## Nb₉O₂₁(AsO₄) (space group I4̄)
HSE06 results
theoretical least direct gap: 3.83 eV

## Mg8Hg2AlMoTe12 (space group P1)
HSE06 results
theoretical least direct gap: 0.94 eV

## SnGe4 (space group I41/a)
HSE06 results
theoretical least direct gap: 0.44 eV
theoretical band gap with spin-orbit coupling: 0.31 eV

## KSnOF₃ (space group Pnma)
HSE06 results
theoretical least direct gap: 4.76 eV
theoretical band gap with spin-orbit coupling: 4.76 eV
density: 3.89 g/cm³
energy above competing phases: 70 meV/atom

## Al₂TiO₅ (space group C2/c)
HSE06 results
theoretical least direct gap: 4.41 eV

## SrCaPb2O6 (space group R3)
HSE06 results
theoretical least direct gap: 2.96 eV

## Sc₂VO₅ (space group P1)
r²SCAN+U results
theoretical least direct gap: 0.92 eV

## B20 FeSi, no spin
r2SCAN results
theoretical least direct gap: 0.34 eV
experimental value: FeSi (P213): smallest direct gap = 0.08 eV (single crystal, 4.2 K, infrared reflectivity and THz spectroscopy)

## BiRuO₃(SeO₄) (space group P3̄)
HSE06 results
theoretical least direct gap: 2.05 eV
theoretical band gap with spin-orbit coupling: 2.00 eV

## CaSnSe2 (space group I41/amd)
HSE06 results
theoretical least direct gap: 0.96 eV
theoretical band gap with spin-orbit coupling: 0.85 eV

## Mg₃HgSe₄ (space group P4̄3m)
r²SCAN+rVV10 results
theoretical least direct gap: 1.84 eV

## Ba₂PI (space group R3̄m)
HSE06 results
theoretical least direct gap: 2.01 eV
theoretical band gap with spin-orbit coupling: 1.97 eV
density: 4.41 g/cm³
energy above competing phases: -88 meV/atom
experimental value: density = 4.48 g/cm³ (anti-α-NaFeO2 type)

## Na₃LiSi₃B₉ (space group R3̄m)
HSE06 results
theoretical least direct gap: 2.05 eV

## Zn₄PoSe₃ (space group I4̄2m)
HSE06 results
theoretical least direct gap: 1.72 eV
theoretical band gap with spin-orbit coupling: 1.31 eV

## NaCaHO (space group Cm)
HSE06 results
theoretical least direct gap: 5.03 eV

## pyrochlore Gd₂Pd₂O₇
HSE06 results
theoretical least direct gap: 2.98 eV
density: 8.03 g/cm³
energy above competing phases: -43 meV/atom

## Ca₁₅PoS₁₄ (space group P6₃/mmc)
HSE06 results
theoretical least direct gap: 2.01 eV

## LaRhSe3 (space group Pnma)
HSE06 results
theoretical least direct gap: 0.72 eV
theoretical band gap with spin-orbit coupling: 0.65 eV

## Ag₂CdGeTe₂Se₂ (space group C2)
HSE06 results
theoretical least direct gap: 0.79 eV
theoretical band gap with spin-orbit coupling: 0.63 eV

## KAgMgSnO₄ (space group P2₁/c)
HSEsol results
theoretical least direct gap: 2.94 eV
density: 5.63 g/cm³
energy above competing phases: 13 meV/atom

## Ba₅Ru₂O₉(O₂) (space group C2/c)
HSE06 results
theoretical least direct gap: 2.72 eV

## Cd2GeTe4 (space group P-42m)
HSE06 results
theoretical least direct gap: 1.04 eV

## Li₃AsSe₄ (space group I4̄2m)
r²SCANh results
theoretical least direct gap: 2.40 eV
density: 3.59 g/cm³
energy above competing phases: 12 meV/atom

## CaAl₃BO₇ (space group P2₁/c)
HSE06 results
theoretical least direct gap: 6.47 eV
density: 2.97 g/cm³
energy above competing phases: 69 meV/atom